Calculated properties

Formula, Symmetry, System, Theory, Remark, Result, expt.
Mn2SrBaO6, "P-6m2, No. 187", "AFM, alternating (0001) planes", SCAN, -, largest single-site spin moment (m_max) 2.626 μB, -
CaCu5-type Co5La, -, -, MS2, -, magnetization M 1.25 μB/atom, saturation moment per atom = 1.18 μB (CaCu5 type)
GaAlSb2, P3m1, -, DFT-PBEsol, -, theoretical minimum direct band gap 0.218 eV, -
Ce2BeAs2Te, "P-6m2, No. 187", pressurized to 1.5 GPa, CHGNet 0.3.0 (machine-learned potential), doubtful: it relaxed to a cell whose proportions differ from the given one's by over 8%, volume 29.7 Å3/atom, -
WHfO5, "Pmn2_1, No. 31", pressurized to 10 GPa, DFT-PBE, -, maximum distance from Hf to its first-shell neighbors 2.078 Å; relative volume variation -5.368 %, -
Co2Cu3, R-3m, -, DFT-PBEsol, -, mean density of states in a window of roughly ±0.2 eV centred on EF 0.892 states/eV per atom; electron spin polarization in an energy window around EF -60.79 %; largest single-site spin moment (m_max) 1.531 μB, -
Sn2CuPd, "P3m1, No. 156", at the lattice parameters of AuCuSn2, DFT-PBEsol, -, mean distance to the closest neighbouring atom 2.671 Å; avg. NN distance at the Pd site (8 neighbors) 2.754 Å, -
VNb4N5, "P-6m2, No. 187", -2% equibiaxial strain in (0001), DFT-PBEsol, -, a 2.841 Å; c-axis length 14.16 Å; density 8.265 g/cm³; mean distance to the closest neighbouring atom 2.156 Å; shortest Nb–X distance (X in the first shell) 2.185 Å; maximum distance from Nb to its first-shell neighbors 2.190 Å, -
SiC, Imm2, -, PET-OMat-S (machine-learned potential), -, volume 11.1 Å3/atom, SiC (R3m): volume = 10.35 Å³/atom (diffraction)
rhombohedral BTO, "R3m, No. 160", -, GW (G0W0 from PBE), -, theoretical band gap 3.92 eV, BaTiO3 (P4mm): band gap = 3.2 eV (undoped)
HgCdBr4, "P-4m2, No. 115", -, PET-MAD-S 1.6+D3(BJ) (machine-learned potential), -, volume 32.7 Å3/atom, -
RuNiGeSi, P21, -0.5% uniaxial strain along [010], DFT-PBEsol, -, ΔE vs. the undeformed cell 0.212 meV/atom; σ_uniaxial (tensile > 0) -1.046 GPa, -
Ge7Si, "P3m1, No. 156", -1.5% [11-20] uniaxial strain, PET-OMAD-S (machine-learned potential), -, wavenumber of the lowest-lying optical phonon at the Brillouin zone centre (negative if imaginary) 48.99 1/cm, -
CoCr3S4Br4, -, "nanosheet, uniaxially strained by +2.4% along a shortest lattice vector", DFT-PBE, -, work function φ 5.80 eV, -
SnSi5C6, "P3m1, No. 156", -, MACE-MPA-0+D3(BJ) (machine-learned potential), -, elastic stiffness coefficient c44 109.7 GPa, -
LaLuO3 (lanthanum lutetium oxide), "P-3m1, No. 164", -, MACE-MPA-0+D3(BJ) (machine-learned potential), -, elastic stiffness coefficient c11 181.2 GPa; elastic stiffness coefficient c12 147.3 GPa; elastic stiffness coefficient c13 98.05 GPa; elastic stiffness coefficient c33 151.1 GPa; elastic stiffness coefficient c44 75.68 GPa, -